First-principles data

La2ScInO6 in R-3 (in the La2AlInO6 lattice) was studied in CAM-B3LYP, where its theoretical minimum direct energy gap equals 9.750 eV.

Within DD-r2SCANH, AlBN2 in Pc is found to have a theoretical minimum direct energy gap of 5.232 eV.

NaClF2 in R-3m was studied in TASK, where its theoretical minimum direct energy gap equals 3.630 eV.

SrZn2P2 in P-3m1 (at p = 6 GPa) was studied in HSE06@PBE, where its theoretical minimum direct energy gap equals 1.989 eV. Measurements on SrZn2P2 (P-3m1) at ambient pressure find a smallest direct gap of 1.89 eV (powder, diffuse reflectance).

Sc5AlN6 in Pmmm was studied in HSE, where its theoretical minimum direct energy gap equals 1.196 eV.

Within PBE0, CaInGeH in P3m1 is found to have a theoretical minimum direct energy gap of 2.252 eV.

Within PBE0, orthorhombic V2O5 in Pmmn (-1% biaxial strain parallel to (001)) is found to have a theoretical minimum direct energy gap of 4.591 eV. As measured, unstrained V2O5 (Pmmn) has a smallest direct gap of 2.3 eV (powder, diffuse reflectance).

Zr3S2Se4 in P-3m1 was studied in DFT-LDA, where its theoretical minimum direct energy gap equals 0.820 eV.